- NaAlBr4 (sodium aluminum bromide) (I41/a): r²SCAN+rVV10 (remark: without LO-TO splitting) highest zone-center phonon frequency 395 cm⁻¹
- Ag2BaNa2Se3 (P-4m2): r²SCAN+rVV10 (remark: without LO-TO splitting) highest zone-center phonon frequency 243 cm⁻¹
- Cl10K7Na3 (R-3m): r2SCAN (remark: without LO-TO splitting) highest zone-center phonon frequency 223 cm⁻¹
- Ca2F18Pb7 (P42/mnm): r2SCAN (remark: without LO-TO splitting) highest zone-center phonon frequency 358 cm⁻¹
- RbBF4 (rubidium fluoroborate) (I-42m): r²SCAN+rVV10 (remark: without LO-TO splitting) highest zone-center phonon frequency 1048 cm⁻¹
- K2Mg2Si2O7 (P-31m): r²SCAN+rVV10 (remark: without LO-TO splitting) highest zone-center phonon frequency 940 cm⁻¹
- BCaNaO3 (P63/m): r2SCAN (remark: without LO-TO splitting) highest zone-center phonon frequency 1227 cm⁻¹
- PbBO2F (P21): r2SCAN (remark: without LO-TO splitting) highest zone-center phonon frequency 1465 cm⁻¹
- I4PbSr (Pmc21): r²SCAN+rVV10 (remark: without LO-TO splitting) highest zone-center phonon frequency 131 cm⁻¹
- Na3PaTe4 (I-43m): r²SCAN+rVV10 (remark: without LO-TO splitting) highest zone-center phonon frequency 161 cm⁻¹
- Ca2F6Hg (P-3m1): r²SCAN+rVV10 (remark: without LO-TO splitting) highest zone-center phonon frequency 410 cm⁻¹
- Mg3BN3 (P63/mmc): r2SCAN (remark: without LO-TO splitting) highest zone-center phonon frequency 1848 cm⁻¹
- Tl3AlF6 (Fm-3m): HSE06 (remark: without LO-TO splitting) highest zone-center phonon frequency 544 cm⁻¹
- AlBeF6Li (P1): r2SCAN (remark: without LO-TO splitting) highest zone-center phonon frequency 976 cm⁻¹
- HgRb2Se2 (Pbam): r²SCAN+rVV10 (remark: without LO-TO splitting) highest zone-center phonon frequency 256 cm⁻¹
- AlNaSSe (Pna21): r²SCAN+rVV10 (remark: without LO-TO splitting) highest zone-center phonon frequency 484 cm⁻¹
- Li2SbTl (Fm-3m): HSE06 (remark: without LO-TO splitting) highest zone-center phonon frequency 230 cm⁻¹
- K2MoO4 (potassium molybdate(VI)) (C2/m): r²SCAN+rVV10 (remark: without LO-TO splitting) highest zone-center phonon frequency 914 cm⁻¹
- LiBeF3 (lithium trifluoroberyllate) (C2/c): r²SCAN+rVV10 (remark: without LO-TO splitting) highest zone-center phonon frequency 942 cm⁻¹
- Zr2N2Se (P-3m1): HSE06+D3 (remark: without LO-TO splitting) highest zone-center phonon frequency 602 cm⁻¹
- CaPb3Br8 (R-3m): r²SCAN+rVV10 (remark: without LO-TO splitting) highest zone-center phonon frequency 226 cm⁻¹
- BaS2Sb2Se2 (P-1): r2SCAN (remark: without LO-TO splitting) highest zone-center phonon frequency 384 cm⁻¹
- CsTe3YZn (Cmcm): r²SCAN+rVV10 (remark: without LO-TO splitting) highest zone-center phonon frequency 198 cm⁻¹
- AgCl4Cs5 (R-3m): r2SCAN (remark: without LO-TO splitting) highest zone-center phonon frequency 144 cm⁻¹
- SrSiF6 (strontium fluorosilicate) (Fm-3m): r2SCAN (remark: without LO-TO splitting) highest zone-center phonon frequency 714 cm⁻¹
- K2Be2TeS4 (C2/m): r²SCAN+rVV10 (remark: without LO-TO splitting) highest zone-center phonon frequency 609 cm⁻¹
- HgP2Pd2S2 (P21/c): r²SCAN+rVV10 (remark: without LO-TO splitting) highest zone-center phonon frequency 474 cm⁻¹
- LaO4Pa (R-3m): r2SCAN (remark: without LO-TO splitting) highest zone-center phonon frequency 604 cm⁻¹
- ClLaN2Sr2 (P-3m1): r2SCAN (remark: without LO-TO splitting) highest zone-center phonon frequency 469 cm⁻¹
- BaCaGe (Pnma): r2SCAN (remark: without LO-TO splitting) highest zone-center phonon frequency 181 cm⁻¹
- orthorhombic prussic acid (Imm2): r2SCAN (remark: without LO-TO splitting) highest zone-center phonon frequency 3202 cm⁻¹ [measured: HCN (Imm2): highest zone-centre phonon = 3136 cm⁻¹ (film, 120 K, infrared transmission)]
- LuCuTe2 (P3m1): r²SCAN+rVV10 (remark: without LO-TO splitting) highest zone-center phonon frequency 171 cm⁻¹